DFT results

tetragonal CuAg2(101) surface (space group P4/nmm, tetragonal), 8.2 Å thick
functional: DFT-r2SCAN
workfunction: 4.30 eV

tetragonal Ir3Ru (space group I4/mmm, tetragonal), Co_Ir (site 2 of 2), on 1 of 24 sublattice sites
functional: HSE03
density of states N(E) averaged over approximately EF ± 0.4 eV: 0.687 states/eV per atom
spin polarization near the Fermi level: -1.68 %
net spin magnetisation per cell: 2.7 Bohr magnetons
maximum local spin moment: 2.343 Bohr magnetons

orthorhombic ZnCaSO (space group Pmm2, orthorhombic)
functional: DFT-PBEsol
density: 3.793 g/cm3
mean nearest-neighbor separation: 2.254 angstrom
a-axis lattice constant: 3.617 angstrom
b lattice parameter: 4.792 angstrom
cell parameter along the c axis: 7.755 angstrom
average distance from O to its 6 nearest neighbors: 2.617 angstrom
measured: ZnCaSO (hexagonal, P63mc): density 3.66 g/cm³ (calculated from lattice parameters)

hexagonal WSe2 (space group P-6m2, hexagonal), Mo_W (site 1 of 3), on 1 of 12 sublattice sites
functional: DFT-HSE06
calculated widest gap in the density of states around EF: 1.573 eV
calculated gap between the highest occupied and lowest unoccupied levels: 1.573 eV
measured: WSe2 (P-6m2): optical gap 1.65 eV (film, 1 layer, A exciton absorption peak)

trigonal ordered MoVS1.5Te2.5 (space group P3m1, trigonal)
functional: PBEsol+DMFT
largest paramagnetic-state d-shell local moment at long times: 0.840 Bohr magnetons
largest instantaneous d-electron local moment: 2.051 Bohr magnetons

orthorhombic InAlMgTe4 (space group Ama2, orthorhombic)
functional: DFT-PBEsol
directional harmonic mean hole mass ⟨1/mh*⟩⁻¹: 0.307 m0
ΔE_mix vs. Ama2 MgAl2Te4 and Ama2 MgIn2Te4: 4.053 meV per atom

rhombohedral Np2NSb(11-20) surface (space group R-3m, rhombohedral), 5.0 Å thick
functional: DFT-PBEsol
specific surface energy: 1.35 J/m^2

orthorhombic PtNa2S2 (space group Immm, orthorhombic)
functional: DFT-PBEsol
ΔHf: -0.87 eV/atom

trigonal PbCa2Br6(10-10) surface (space group P-31m, trigonal), 12.6 Å thick
functional: PBEsol+D3(BJ)
electron affinity χ: 2.93 eV

tetragonal Ni2ZrGe3(001) surface (space group I4/mmm, tetragonal), 11.9 Å thick
functional: DFT-r2SCAN
workfunction: 5.25 eV

Li2InAlSe4 (space group I-42m), neutral In-on-Al antisite, 40-atom cell, from the pure elements
functional: DFT-r2SCAN
E_f: 0.88 eV

InGaAlAs3 (space group P3m1), neutral Al vacancy, 24-atom cell, from the pure elements
functional: DFT (LDA)
remark: doubtful
E_f: 3.60 eV

monoclinic Mo2ZrB4 (space group C2/m, monoclinic), Ta_Mo, on 1 of 10 sublattice sites
functional: DFT-r2SCAN
density of states N(E) averaged over approximately EF ± 0.4 eV: 0.328 states/eV per atom

YInSe3 (space group P21/m), (100) surface, 13.9 Å film
functional: DFT-HSE06
electron affinity χ: 3.60 eV

trigonal NiBa2F6 (space group P-3m1, trigonal)
functional: SOGGA
remark: doubtful: it includes the strain energy of another functional's geometry
ΔHf: -3.12 eV/atom

orthorhombic InGdO3 (space group Pnma, orthorhombic), V_Gd^×, supercell of 40 atoms
functional: DFT-PBEsol
average outward displacement of the defect's nearest neighbors: 0.278 angstrom
maximum displacement of a host atom from its unrelaxed position: 0.442 angstrom